With a fit to the RPA's screening (on r2SCAN's bands), we obtain for monoclinic Sc₄Se₃SCl₄ in P2/c a range-separation parameter of 1.23 Å⁻¹. Calculations on monoclinic magnesium zinc beryllium telluride (MgZnBeTe₃) in Cc with HSEsol yield a volume of 27.3 A^3/atom. Calculations on a monoclinic ordered Hf₁₁Ta₀.₅Nb₀.₅O₁₂N₈(10-1) slab in Pm with r²SCAN (remark: may be polar) yield a surface energy γ of 1.33 J m-2. With B3LYP, we obtain for triclinic BeCd₇SnSi₇As₁₂P₄ in P1 a formation energy with respect to competing phases of 40 meV atom⁻¹. Calculations on BaSiF6 in R-3m with r2SCAN+rVV10 yield a volume of 12.8 A^3/atom. When it is measured, the volume is 13.08 Å³/atom (diffraction). Calculations on Li3InSiTeSe4 in P21 with r²SCAN yield a shear modulus G of 13 GPa and a Young modulus of 35 GPa. Calculations on tetragonal terbium iron silicide (TbFeSi) in P4/nmm with GGA-PBEsol yield a bulk modulus K of 101 GPa. Calculations on ZnBeSiO4 in I-4 with r²SCAN yield a bulk modulus K of 135 GPa. Calculations on monoclinic barium strontium carbide (Ba₂Sr₄C₉) in C2/m with HSE yield a computed E_gap of 1.00 eV. With r²SCAN, we obtain for a (331) slab of cubic TaFeOsAl intermetallic in F-43m (spin-unpolarized) (remark: may be polar) a surface energy γ of 3.42 J m-2. With r²SCAN, we obtain for TaNb2Bi in P4/nmm a shear modulus G of 22 GPa and a Young modulus of 60 GPa. Calculations on rhombohedral Hf₃Be₅Tl intermetallic in R-3m with r2SCAN+rVV10 yield a total magnetic moment per atom of 0.00 μ_B/atom.